First-principles data

CaRhO6Br (No. 149); PBEsol; average volume per atom: 12 Å3/atom
MoB4 (No. 71); HISS; average volume per atom: 8 Å3/atom
RuAu2O2F4 (No. 12); LDA; average volume per atom: 15 Å3/atom
Pb6CdS7 (I4/mmm), -1% biaxial strain in the (001) plane; r2SCAN; average volume per atom: 26 Å3/atom
ZrHgS2 (No. 166); vdW-DF-cx; average volume per atom: 22 Å3/atom
PtCo4In (No. 187); MACE-MPA-0 (machine-learned potential); average volume per atom: 13 Å3/atom
Sn4Se5Te3 (P3m1); rev-vdW-DF2; average volume per atom: 28 Å3/atom
NbWZr2S8 (P3m1), at 1 GPa; r2SCAN+D3(BJ)-ATM; average volume per atom: 20 Å3/atom
ZnO (No. 156); rev-vdW-DF2; average volume per atom: 12 Å3/atom [expt.: ZnO (P63mc): volume = 11.90 Å³/atom (298 K, diffraction)]
AgAuS (No. 11); r2SCAN+D3(BJ); average volume per atom: 22 Å3/atom
MnFeNi4Ga2 (P4/mmm), +3% uniaxial strain along [001]; r2SCAN; average volume per atom: 12 Å3/atom
Ni2AgCuIn2 (No. 187); PET-OMat-S (machine-learned potential); average volume per atom: 16 Å3/atom
Pt2NiAl3 (I-42d); SevenNet-l3i5 (machine-learned potential); average volume per atom: 17 Å3/atom
Cu6TaVTe8 (No. 115), ε_biax = +1% in the (110) plane; r2SCAN; average volume per atom: 26 Å3/atom
C40 VSi2 (P6222), +2% uniaxial strain along [0001]; r2SCAN; average volume per atom: 13 Å3/atom [expt.: unstrained VSi2 (P6422): volume = 12.82 Å³/atom (diffraction)]
In4NP2As (No. 25), Pmm2 ordering, 29% unlike pairs; PBEsol; average volume per atom: 23 Å3/atom
C9H4Cl3IO (P-1), at 3 GPa; r2SCAN+D3(BJ); average volume per atom: 13 Å3/atom [expt.: C9H4Cl3IO (P-1) at ambient pressure: volume = 15.76 Å³/atom (296 K, diffraction)]
Rh5Ge (No. 12), ε_biax = +1.5% in the (001) plane; PBEsol; average volume per atom: 14 Å3/atom
monoclinic Ga2S3, ε_biax = +1.2% in the (001) plane; HSE06; average volume per atom: 23 Å3/atom [expt.: unstrained Ga2S3 (Cc): volume = 21.34 Å³/atom (294 K, diffraction)]
AuAsTe (No. 15); r2SCAN; average volume per atom: 26 Å3/atom
Na3Mn2BiO6 (No. 5), ε_biax = +2.25% in the (001) plane; r2SCAN; average volume per atom: 13 Å3/atom
RuSb (No. 62), ε_biax = +0.8% in the (010) plane; PBEsol; average volume per atom: 18 Å3/atom [expt.: unstrained RuSb (Pnma): volume = 18.15 Å³/atom (diffraction)]
TiWNiCu (Pm); r2SCAN; average volume per atom: 14 Å3/atom
Hg2Zn3S2Te3 (No. 160); Stillinger-Weber (force field); average volume per atom: 27 Å3/atom